DFT results

We ran GGA-PBEsol on silicon diselenide (SiSe2) [P4_12_12, tetragonal] and found that its second-order elastic constant C13 is 15.23 GPa, its second-order elastic constant C33 is 27.84 GPa, its second-order elastic constant C44 is 27.15 GPa, its Poisson's ratio (Voigt–Reuss–Hill average) is 0.201, its polycrystalline longitudinal sound velocity is 3.283 km s⁻¹ and its transverse wave speed c_T in a polycrystalline solid is 2.009 km s⁻¹. We ran AM05 on SiOs [Pm-3m, cubic] and found that its V/N is 12.6 Å³/atom. When SiOs (P213) is measured, the volume is 13.22 Å³/atom (diffraction). We ran PET-OMat-S (machine-learned potential) on CaSn2Sb2 [P-3m1, trigonal] and found that its wavenumber of the lowest-lying optical phonon at the Brillouin zone centre (negative if imaginary) is 52.70 cm^-1. When cubic aluminum arsenide is calculated with rev-vdW-DF2, the V/N is 23.3 Å³/atom. As measured, AlAs (F-43m) has a volume of 22.67 Å³/atom (diffraction). When KLiTe [P4/nmm, tetragonal] (under 2 GPa pressure) is calculated with vdW-DF-C09 (remark: doubtful), the direction-averaged hole mass m_h (harmonic mean) is 0.603 m_e. When TiMo [Pm-3m] is calculated with PET-OMat-S (machine-learned potential), the V/N is 15.8 Å³/atom. We ran GGA-PBEsol on CsInSe2 [I4/mcm, tetragonal] and found that its low-frequency dielectric constant is 8.8. We ran GGA-PBEsol on antifluorite rubidium telluride and found that its isotropic shear modulus μ (Hill approximation) is 5.68 GPa, its VRH Young's modulus is 14.84 GPa, its second-order elastic constant C11 is 21.07 GPa, its second-order elastic constant C12 is 8.60 GPa and its second-order elastic constant C44 is 5.34 GPa. When magnesium antimonide (Mg3Sb2) [P-3m1, trigonal] is calculated with GGA-PBEsol, the bulk modulus is 45 GPa. When it is measured, the bulk modulus is 36.4 GPa (resonant ultrasound spectroscopy). We ran GGA-PBEsol on bcc rubidium and found that its V/N is 86.6 Å³/atom. In the lab, it shows a volume of 88.37 Å³/atom (77 K, diffraction). When SiGe [P-6m2, hexagonal] (under biaxial strain of +3.6% in the (0001) plane) is calculated with DFT-LDA, the V/N is 21.9 Å³/atom. We ran r2SCAN meta-GGA on hcp Zn [P63/mmc] (remark: doubtful) and found that its average v_F is 15.27 10⁵ m/s. We ran GGA-PBEsol on Ti2Ga [P6_3/mmc, hexagonal] (under biaxial strain of -3% in the (0001) plane) and found that its phonon-limited in-plane resistivity ρ_ab at room temperature is 62.42 micro-ohm cm, its phonon-limited resistivity along the c axis at room temperature is 34.99 micro-ohm cm, its electron-phonon coupling constant λ is 0.498 and its electron mean free path λ (300 K) is 2.585 nm. We ran PBE+D3 on zinc-blende ZnO (under biaxial strain of +3% in the (111) plane) and found that its calculated smallest direct gap is 0.500 eV. In the lab, unstrained ZnO (zinc blende, F-43m) shows a band gap of 3.27 eV. When TiNbSi [P3m1, trigonal] is calculated with r2SCAN meta-GGA, the bulk modulus is 127 GPa. When MgZnO2 [P-4m2, tetragonal] (under biaxial strain of -1.6% in the (100) plane) is calculated with GGA-PBEsol, the direction-averaged hole mass m_h (harmonic mean) is 0.824 m_e, the isotropic shear modulus μ (Hill approximation) is 40.06 GPa, the VRH Young's modulus is 109.8 GPa, the strain energy E_s is 4.567 meV per atom and the average in-plane stress (tensile positive) is -3.390 GPa.